AuCu2AlS4 in I-42m by r2SCAN meta-GGA → DOS within ~0.4 eV of E_F 0.597 states/eV per atom
Fe₅Co₃ in I4/mmm, #139, (100) face, 9.9 Å thick layer by HSE06 hybrid DFT → calculated E_gap 0.00 eV
tetragonal STO, substitutional Ru impurity at the Sr site (Ru(Sr)), substituted fraction x = 1/8 by HSEsol (remark: doubtful) → calculated widest band gap in the vicinity of the Fermi level 2.065 eV [observed: undoped SrTiO3 (perovskite, I4/mcm): band gap = 3.26 eV (single crystal, 3 K, optical absorption)]
Y₃Ag₂Al in P4/mmm, #123 by r2SCAN+rVV10 → DOS within ~0.4 eV of E_F 0.612 states/eV per atom
FeRhCoGa in F-43m, #216, (110) face, 6.2 Å thick layer by optPBE-vdW (remark: doubtful: it includes the strain energy of another functional's geometry) → surface formation energy 1.88 J/m²
Y₂RuNi in P4/mmm, #123, substitutional Ca impurity at the Y site (Ca(Y)), substituted fraction x = 1/16 by r2SCAN meta-GGA → substitutional energy 1.16 eV
Ta₄V₃Rh in P4/mmm, #123, substitutional W impurity at the Ta site (W(Ta)), substituted fraction x = 1/16 by DFT (PBEsol) → substitutional energy 0.10 eV
BaPdO3 in C2/m, (100) surface, 9.7 Å film by HISS+SOC → calculated E_gap 4.14 eV
VRh₂Ga in P4/mmm, #123, substitutional Ru impurity at the Rh site (Ru(Rh)), substituted fraction x = 1/16 by r2SCAN meta-GGA (remark: doubtful: the cells may differ in a second way, such as a distortion that only some of them made, so their differences needn't come from the stated change) → a 2.828 Å, c-axis lattice parameter 6.741 Å, ⟨d⟩ from the doped site to its 12 NNs 2.713 Å, change in cell volume per atom 0.070 %
double perovskite NaMgLaTeO₆, substitutional vanadium impurity at the Te site, substituted fraction x = 1/4 by DFT (PBEsol) → total spin magnetic moment of the cell 0.922 μ_B, largest on-site spin moment 0.180 μ_B
Sc₄SbTe₃ in I4/mmm, #139, neutral vacancy on the Te sublattice (V(Te)) (site 1 of 2), 32-atom host supercell, chemical potentials taken from the elemental phases by DFT (PBEsol) → ΔE_f 3.51 eV
NbVB in I4/mmm, #139 by r2SCAN meta-GGA → cell volume per atom 12.0 Å³ per atom
aluminum selenide in P3m1, #156, sheet, 1L by PET-MAD-S 1.6+D3(BJ) (machine-learned potential) → E_form -0.93 eV atom⁻¹
SrScSn in P4/nmm, #129, (100) face, 9.5 Å thick layer by MS1 (remark: doubtful: it includes the strain energy of another functional's geometry) → surface formation energy 0.86 J/m²
Cs2NpBr6 in Fm-3m, (111) surface, 12.7 Å film by PET-OMat-S (machine-learned potential) → surface formation energy 0.03 J/m²
HfZr2TiN4 in P-6m2, (11-20) surface, 4.6 Å film by r2SCAN+SOC (remark: doubtful: it includes the strain energy of another functional's geometry) → surface formation energy 2.57 J/m²